{"formula": "CoAsO4", "sg": "C2/m", "case": "at 2 GPa", "xc": "rVV10", "mean atomic volume [Å^3/atom]": 10.3}
{"formula": "IrSi2", "sg": "I4/mcm", "xc": "HSE06", "mean atomic volume [Å^3/atom]": 14.1}
{"formula": "PdPtH6", "sg": "R-3", "case": "-1.6% biaxial strain in the (10-10) plane", "xc": "r2SCAN+SOC", "mean atomic volume [Å^3/atom]": 8.4}
{"formula": "H4ZnO2Br2", "sg": "C2/m", "observed": "H4ZnO2Br2 (Immm): volume 15.95 Å³/atom (diffraction)", "xc": "HSE06", "mean atomic volume [Å^3/atom]": 15.7}
{"formula": "YScAlN3", "sg": "P3m1", "case": "+2.4% uniaxial strain along [1-100]", "xc": "LAK", "mean atomic volume [Å^3/atom]": 11.8}
{"formula": "GeSi2", "sg": "I-4m2", "xc": "r2SCAN", "mean atomic volume [Å^3/atom]": 20.9}
{"formula": "ordered WIn0.5Ga0.5O4", "sg": "Imm2", "case": "at 1.5 GPa", "xc": "HSE06", "mean atomic volume [Å^3/atom]": 11.2}
{"formula": "B5N2P2Sb", "sg": "R3m", "xc": "r2SCAN+SOC", "mean atomic volume [Å^3/atom]": 10.6}
{"formula": "Ni2In3", "sg": "P-3m1", "observed": "volume 17.65 Å³/atom (diffraction)", "xc": "HSE06", "mean atomic volume [Å^3/atom]": 17.6}
{"formula": "Au2AgIn2Sn", "sg": "P-4m2", "case": "-0.75% biaxial strain in the (001) plane", "xc": "rMS-RPBEl", "mean atomic volume [Å^3/atom]": 23.0}
{"formula": "ordered Ge0.5SiSn0.5PbC2", "sg": "P1", "xc": "HSE06", "mean atomic volume [Å^3/atom]": 16.0}
{"formula": "AgIrS2", "sg": "R-3m", "xc": "PET-OMat-S (machine-learned potential)", "mean atomic volume [Å^3/atom]": 20.0}
{"formula": "BaSrO2", "sg": "Pmma", "case": "1 + 1 superlattice", "xc": "PBEsol", "mean atomic volume [Å^3/atom]": 18.4}
{"formula": "Ca2RuZn6", "sg": "P-3m1", "xc": "optB88-vdW", "mean atomic volume [Å^3/atom]": 18.1}
{"formula": "SrCaTi2F10", "sg": "C2", "xc": "SevenNet-0+D3(BJ) (machine-learned potential)", "mean atomic volume [Å^3/atom]": 15.8}
{"formula": "SrHgSn", "sg": "P63mc", "case": "-1% uniaxial strain along [0001]", "xc": "PBEsol", "mean atomic volume [Å^3/atom]": 27.8}
{"formula": "Nb5Ni", "sg": "Cmmm", "observed": "Nb5Ni (Fd-3m): volume 16.44 Å³/atom (diffraction)", "xc": "PET-MAD-S 1.6 (machine-learned potential)", "mean atomic volume [Å^3/atom]": 16.8}
{"formula": "Ca3SeC3", "sg": "Cmmm", "case": "+1.5% uniaxial strain along [010]", "xc": "HSE06", "mean atomic volume [Å^3/atom]": 21.3}
{"formula": "Ru3Rh", "sg": "Pm-3m", "xc": "PBEsol", "mean atomic volume [Å^3/atom]": 13.4}
{"formula": "ZrNiGe", "sg": "P4/nmm", "xc": "r2SCAN", "mean atomic volume [Å^3/atom]": 15.8}
{"formula": "ordered SnPbS0.5Se1.5", "sg": "R3m", "xc": "MACE-MPA-0 (machine-learned potential)", "mean atomic volume [Å^3/atom]": 28.2}
{"formula": "W2IrPt", "sg": "Cmmm", "xc": "r2SCAN+SOC", "mean atomic volume [Å^3/atom]": 15.0}
{"formula": "CdHg2Mg2Te5", "sg": "R3m", "xc": "r2SCAN", "mean atomic volume [Å^3/atom]": 34.8}
{"formula": "B3GaN4", "sg": "P3m1", "xc": "r2SCAN", "mean atomic volume [Å^3/atom]": 7.2}
{"formula": "FeAsTe", "sg": "P21/c", "xc": "HISS", "mean atomic volume [Å^3/atom]": 17.6}
{"formula": "RhCd2", "sg": "P4/mmm", "xc": "r2SCAN+rVV10", "mean atomic volume [Å^3/atom]": 20.4}
{"formula": "ordered Zn0.2Cd0.8S0.2Se0.8", "sg": "Imm2", "xc": "SCAN+rVV10", "mean atomic volume [Å^3/atom]": 26.4}
{"formula": "BaPdGe3", "sg": "Fmm2", "xc": "r2SCAN", "mean atomic volume [Å^3/atom]": 21.8}
{"formula": "ordered Si0.5Ge0.5", "sg": "R-3m", "xc": "HSE06", "mean atomic volume [Å^3/atom]": 21.5}
{"formula": "Y2AgSn", "sg": "P4/mmm", "xc": "PET-OMAD-S (machine-learned potential)", "mean atomic volume [Å^3/atom]": 24.3}
{"formula": "Ta3Sn", "sg": "Cmcm", "observed": "Ta3Sn (Pm-3n): volume 18.36 Å³/atom (diffraction)", "xc": "r2SCAN+SOC", "mean atomic volume [Å^3/atom]": 18.7}
{"formula": "ordered Al1.5Ga0.5CO", "sg": "Fmm2", "xc": "SCAN+rVV10", "mean atomic volume [Å^3/atom]": 11.3}